Calculated properties

Crystal	Space group	Method	Remark	Atomic volume [Å3/atom]	expt.
InAlS2	C2/m	GGA-PBEsol	-	24.6	-
Ca2CdI6	P-31m	MACE-MPA-0+D3(BJ) (machine-learned potential)	-	38.6	-
Ti2STe3	Pm	r2SCAN+rVV10	-	25.8	-
MoRuIrO6	P3m1	r²SCAN	-	9.7	-
Ag4CuAuN2Te8	P-4	r2SCAN+SOC	-	26.3	-
Co5MoSi4	P4/mmm	r²SCAN	doubtful	10.9	-
Zr4TeSe3	Pmm2	HSE	-	20.6	-
Cu2CdAlTe4	Fmm2	GGA-PBEsol	-	27.9	-
BaCu4P2	C2/m	r2SCAN+SOC	-	17.3	-
Mg2Pd10AlGa3	Amm2	GGA-PBEsol	-	14.6	-
Ti4ZnGeC2	P-6m2	PET-MAD-S 1.6 (machine-learned potential)	-	13.4	-
PdCuIn2Sn4	P2/m	GGA-PBEsol	-	23.5	-
InBiS2	C2/m	r²SCAN	-	26.0	-
Ca2Li8AsP3	Pm	r²SCAN	-	16.8	-
rutile-type ZrO2	-	rigid-ion Morse (force field)	-	12.8	ZrO2 (P21/c): volume 11.72 Å³/atom (diffraction)
Ag5Cu	Cm	MEAM (force field)	-	16.0	-